First-principles data

Calculations on SnHfS2Se2 in P3m1, No. 156 with HSE06@PBE yield a calculated band gap of 1.3 eV. With DFT-PBE, we obtain for Y2ScLaO6 in R3, No. 146 a hole mass (harmonic mean over directions) of 1.677 m_e, a shear modulus (Hill average) of 55.51 GPa, a Young's modulus (Hill average) of 146.3 GPa, an elastic constant C11 of 241.0 GPa and an elastic constant C12 of 124.3 GPa. Calculations on Cs2Sn2Cl3Br3 in P4mm with HSE06@PBE yield a calculated band gap of 1.1 eV. When CsSnCl1.5Br1.5 (alloy, Pm-3m) is measured, the band gap is 2.26 eV (diffuse reflectance). With LDA+U, we obtain for 9R-MnBaO3 (remark: not the ground state; doubtful: it includes the strain energy of another functional's geometry) an energy relative to the P63mc structure of -26.74 meV/atom.